## monoclinic In₃GaAl₂N₆ (Cm), -1% biaxial strain in the (100) plane
MACE-MPA-0 (machine-learned potential) results
ΔE vs. the undeformed cell: 2.058 meV atom⁻¹
average in-plane stress (σxx + σyy)/2 (tensile > 0): -2.489 GPa

## CrVO4-type PVO₄, -2.4% uniaxial strain along [100]
PW91 results
remark: not the ground state
magnetization M: 0.3 μB/atom

## rhombohedral RuCo₂NiSi₈ (R3m), -4.5% uniaxial strain along [11-20], other dimensions held
r2SCAN results
mean NN distance: 2.261 Å
minimum distance from Si to its nearest neighbors: 2.212 Å
d_max from Si to its first coordination shell: 2.783 Å

## orthorhombic LiCuNiF₄ (Imma)
PBE+U results
lattice parameter a: 5.720 Å
b: 6.197 Å
unit-cell edge length c: 9.256 Å

## TlCuO (P4322)
PBEsol results
computed Eg^dir: 0.440 eV

## monoclinic Ba₂Sr₂Mn₂O₇ (P2₁/c)
PBE+U results
cell volume per atom: 16 Å³/atom

## Ruddlesden-Popper Sr2ZrO4 (I4/mmm), +1.6% biaxial strain in the (001) plane
PET-MAD-S 1.6 (machine-learned potential) results
ΔE vs. the undeformed cell: 5.896 meV atom⁻¹
average in-plane stress (σxx + σyy)/2 (tensile > 0): 3.688 GPa

## monoclinic RbTiV₂O₇ (P2/c)
PBE+U results
lattice parameter a: 8.611 Å
b: 4.957 Å
unit-cell edge length c: 7.115 Å
conventional unit cell angle β: 101.0 degrees

## trigonal ordered Sn₀.₂₅Ge₀.₃₇₅Si₀.₃₇₅ (P3m1)
GFN1-xTB (tight binding) results
modulus of rigidity (Hill average): 17.89 GPa
aggregate Young's modulus Y (VRH): 49.19 GPa
C11: 85.82 GPa
C12: 57.51 GPa
C13: 43.93 GPa
C33: 132.4 GPa

## W2SnS6 (P3m1)
PBE+D3(BJ) results
lattice parameter a: 3.293 Å
unit-cell edge length c: 18.00 Å
volumetric mass density: 6.667 g/cm3
mean NN distance: 2.466 Å
minimum distance from S to its nearest neighbors: 2.437 Å
d_max from S to its first coordination shell: 2.523 Å

## tetragonal CaNdV₂O₅ (P4/mmm)
PBEsol results
cell volume per atom: 12 Å³/atom

## orthorhombic HfNbGe₄ (F222)
SCAN results
electronic DOS in a window of about ±0.2 eV centered on the Fermi energy: 0.309 states/eV per atom

## monoclinic ordered Sn₀.₂₅Ge₀.₇₅S (Pm), on the lattice of SnGe3Se4
rev-vdW-DF2 results
electron effective mass m*: 0.34 m₀

## trigonal W₂MoReS₈ (P3m1)
rev-vdW-DF2 results
remark: doubtful: it includes the strain energy of another functional's geometry
formation energy: -0.8 eV per atom

## rock-salt TaC (Fm-3m)
PBEsol results
lattice parameter a: 4.444 Å
volumetric mass density: 14.61 g/cm3
mean NN distance: 2.222 Å
measured: a = 4.455 Å (B1 (NaCl), MC_x), density 14.5 g/cm³ (NaCl type, X-ray density)

## rhombohedral Ag₃PO₃ (R3c)
PBEsol results
hole effective mass (harmonic mean over directions): 0.604 m₀

## rhombohedral KSnS₂ (R3̄m), +2% uniaxial strain along [0001]
PBEsol results
cell volume per atom: 25 Å³/atom
measured: unstrained KSnS2 (R-3m): volume 24.89 Å³/atom (diffraction)

## Rb2Se3 (Cmc21)
HSE06@PBE results
computed Eg^dir: 1.472 eV

## ZnSiN2 (R3m)
revTPSS results
electron effective mass m*: 0.23 m₀

## 2H-tungsten diselenide, -2% biaxial strain in the (0001) plane
PBE+D3(BJ) results
cell volume per atom: 19 Å³/atom
measured: unstrained WSe2 (P63/mmc): volume 20.26 Å³/atom (diffraction)

## ordered W₀.₅Mo₀.₅O₃, ultrathin sheet, +3% biaxial strain in its plane
PBEsol results
remark: doubtful
vacuum work function: 7.9 eV

## In2AlN2As (Pm), -1.6% biaxial strain in the (010) plane
MACE-MPA-0 (machine-learned potential) results
cell volume per atom: 17 Å³/atom

## Ba2ZrHfO6 (Fm-3m)
PBE results
formation energy: -3.3 eV per atom

## SrO (Fm-3m), on the lattice of BaO
PBE+D3 results
electron effective mass m*: 0.31 m₀
measured: unstrained SrO (phase not stated): electron mass 0.54 m_e (600 to 700 K, Hall mobility)